DFT results

r²SCANh predicts that Zn₃₁CaO₁₆S₁₆ [C2, monoclinic] has a computed bandgap energy of 2.48 eV. r²SCAN+rVV10 gives SnCrSe₃ [R3̄, rhombohedral] a density of 5.67 g cm⁻³, an E_hull (compound itself excluded from the hull) of 108 meV/atom and an energy of cohesion of 3.60 eV per atom. r2SCAN predicts that PtNiSi₂ [Pmc2₁, orthorhombic] has an E_f of -0.58 eV per atom. r2SCAN predicts that Cd15CrSi16N32 [P1] has a density of 5.81 g cm⁻³, an E_hull (compound itself excluded from the hull) of 44 meV/atom and an energy of cohesion of 4.60 eV per atom. r2SCAN predicts that Mg4V2O9 [P-3c1] has a shear modulus μ of 71 GPa and a Young modulus of 188 GPa. r2SCAN predicts that the (011) surface of Y5Te3 [Pnma] has a γ_surf of 0.62 J/m2. r2SCAN predicts that NiAs-type SnPt has an atomic volume of 20.3 Å3/atom. When it is measured, the volume is 19.91 Å³/atom (diffraction). PBEsol predicts that an Ir₂LaSi₂(001) slab [I4/mmm, tetragonal] (alt. termination) has a workfunction of 2.44 eV. the study of adsorption in HSE06+D4 (starting from r²SCAN's structures) predicts that a Pd₄La₃P₄(107) slab [Immm, orthorhombic] has an adsorption energy ΔE_H calculated with HSE06+D4 of -1.11 eV, an adsorption energy ΔE_S calculated with HSE06+D4 of -2.63 eV and an E_ads(H) − E_ads(S) (HSE06+D4) of 1.52 eV. G0W0 from r²SCAN (with r²SCAN's spin-orbit coupling added) predicts that ilmenite-type zinc metastannate has a computed G0W0+SOC direct band gap of 3.84 eV and a computed G₀W₀+SOC gap difference E_g(direct) − E_g(fundamental) of 0.10 eV. r2SCAN gives iridarsenite (iridium diarsenide) a computed volume deformation potential a_V of the bandgap of -1.27 eV, a pressure derivative of the band gap of 7.6 meV per GPa and a computed change in the minimum direct gap per unit volumetric strain of -3.74 eV. r2SCAN predicts that Y2Si4CN6 [P21/c] has a shear modulus μ of 109 GPa and a Young modulus of 273 GPa. PET-MAD, by classical dynamics at 300 K predicts that CuK₄CsAs₂ [P6₃/mmc, hexagonal] (temperature: 1200) has a linear thermal expansion coefficient at 300 K from molecular dynamics with a universal interatomic potential of 30.1 ppm/°C. r2SCAN predicts that an Al₅V₄(001) slab [Fmmm, orthorhombic] has a workfunction of 4.53 eV. r2SCAN gives Co₅Fe₂Ge [Pbam, orthorhombic] an E_f of -0.06 eV per atom. r2SCAN gives Ni₃TiSc₂ [Immm, orthorhombic] a density of 5.71 g cm⁻³, an E_hull (compound itself excluded from the hull) of -12 meV/atom, an energy of cohesion of 4.91 eV per atom and a DOS at the Fermi level of 0.54 per eV per atom. r2SCAN predicts that a neutral S vacancy defect in PdBaS₂ [Cmcm, orthorhombic] has a vacancy-induced change in total magnetic moment of 0.00 μB. r2SCAN predicts that a Cr₂B₃(131) slab [Cmcm, orthorhombic] (ISPIN = 1) has a γ_surf of 2.00 J/m2. DD-RSH-CAM with spin-orbit coupling predicts that MgGaAlO4 [P4122] has a computed bandgap energy of 7.45 eV. r²SCAN+rVV10 predicts that the (103) surface of CdIn2GeAs4 [I-42m] has a γ_surf of 0.76 J/m2. r²SCAN+rVV10 gives Al₂Sc₄N [I4/mmm, tetragonal] a net spin moment of 0.00 μB/atom. r2SCAN gives Bi₄Ni₃Nd₃ [I4̄3d, cubic] a bulk modulus of 75 GPa. r²SCAN+rVV10 gives Y₂C₂Te [C2/c, monoclinic] an E_f of -0.94 eV per atom. r2SCAN gives a Ga₂InAu₂(202̄1) slab [P6₃/mmc, hexagonal] a γ_surf of 0.85 J/m2.